DFT results

Compound; Space group; System; observed; Method; Remark; Result
InSb (indium antimonide); -; film, in (100) orientation,, about 12 Å thick, with As for the outermost Sb; -; r²SCAN; -; density of electronic states g(E) within roughly 0.2 eV on either side of the Fermi level 0.394 states/eV per atom
Ag4BrCl3; Pm-3m; -; -; PBE; -; "average ε∞ 5.207; polarization-averaged long-wavelength refractive index 2.282; signed birefringence (nε − nω) 0.000"
wurtzite gallium phosphide(10-10) slab; -; 6.7 Å film; GaP (P63mc): band gap = 2.19 eV (nanostructure, film, 10 K, photoluminescence excitation); PBE; -; theoretical VBM–CBM gap 1.57 eV
tin lead sulfide (SnPbS2); P4/mmm; gallium-on-lead substitution (GaPb), 1 in 8; -; PBEsol; doubtful; substitutional energy 0.62 eV
indium gallium aluminum oxide (InGaAl2O6); R3; zinc-on-gallium substitution (ZnGa), 1 in 4; -; PET-OMat-S (machine-learned potential); -; substitutional energy 1.91 eV
GaAlN2; Cm; neutral N vacancy (site 4 of 6), 36-atom cell, from the pure elements; -; PET-OMat-S (machine-learned potential); -; E_form 4.64 eV
SnGe5; Imm2; -; -; WC; doubtful: it includes the strain energy of another functional's geometry; formation enthalpy 0.02 eV atom⁻¹
zirconium platinum selenide (ZrPtSe4); -; two-dimensional crystal; -; PBE; -; theoretical VBM–CBM gap 0.84 eV
GeO12Sn3Zn4; Cm; -; -; PBEsol; doubtful: it includes the strain energy of another functional's geometry; formation enthalpy -1.39 eV atom⁻¹
Sc3Zn2InO8; Cm; Zr substituting for Sc (site 3 of 3), 1 in 6; -; r²SCAN; -; "theoretical maximum bandgap in the neighbourhood of the Fermi energy 2.808 eV; theoretical energy separation between the highest filled and lowest empty states 0.000 eV"
CCr4Mo4N7; P3m1; indium-on-chromium substitution (InCr) (site 4 of 4), 25% In; -; PBE; doubtful; "average of the 6 shortest interatomic distances from the doping site 2.649 Å; relative change in volume per atom 10.52 %"
AgAs2CuS2(100) slab; Pmn2_1; 3.9 Å film; -; PBE; -; electron affinity χ 4.76 eV
copper indium hafnium oxide (CuInHfO4); Imma; -; -; rSCAN; doubtful: it includes the strain energy of another functional's geometry; formation enthalpy -2.27 eV atom⁻¹
indium gallium aluminum phosphide (In2Ga2AlP5); Cm; neutral antisite indium on the gallium sublattice (InGa) (site 1 of 2), 30-atom cell, from the pure elements; -; SCAN; doubtful: it includes the strain energy of another functional's geometry; E_form 0.18 eV
CuClBr; Cm; -; -; PBE+D3(BJ); -; "a 7.076 Å; lattice parameter b 3.383 Å; cell parameter along the c axis 6.586 Å; density 4.333 g/cm3; mean nearest-neighbour distance 2.332 Å; lattice angle β of the conventional cell 119.6 °"
TlI (thallium(I) iodide); Cmcm; -; band gap = 2.79 eV; rVV10; -; "theoretical maximum bandgap in the neighbourhood of the Fermi energy 1.908 eV; theoretical energy separation between the highest filled and lowest empty states 1.908 eV"
platinum telluride (PtTe); R-3m; two-dimensional crystal, 2 layers; -; rev-vdW-DF2; -; WF 4.79 eV
Bi2SSeTe; Pm; -; -; optB88-vdW; doubtful; hole conductivity effective mass (directional harmonic mean) 0.205 m_e
Ni (nickel); -; film, in (0001) orientation,, about 8 Å thick; -; PBE; -; WF 5.13 eV
hafnium zirconium carbide (Hf2ZrC3); P-3m1; (10-10) face, 8.5 Å film; -; PBEsol; -; γ_surf 4.22 J m-2
AlAsGaSb; R3m; neutral antisite arsenic on the gallium sublattice (AsGa), 28-atom cell, from the pure elements; -; PBEsol; -; E_form 1.45 eV
lead hafnium titanium oxide (Pb2HfTiO6); I4mm; indium-on-lead substitution (InPb), 1 in 8; -; r²SCAN; -; total spin moment ms of the cell 1 Bohr magnetons
AlB2-type MnB2; P6/mmm; neutral B vacancy, 24-atom cell; -; PBE; -; "density of electronic states g(E) within roughly 0.4 eV on either side of the Fermi level 0.335 states/eV per atom; total spin moment ms of the cell 0.001 Bohr magnetons; largest on-site spin moment 2.211 Bohr magnetons"
tantalum niobium nitride (TaNbN2); P-6m2; (11-20) face, 4.4 Å film; -; PBEsol; -; density of electronic states g(E) within roughly 0.2 eV on either side of the Fermi level 0.918 states/eV per atom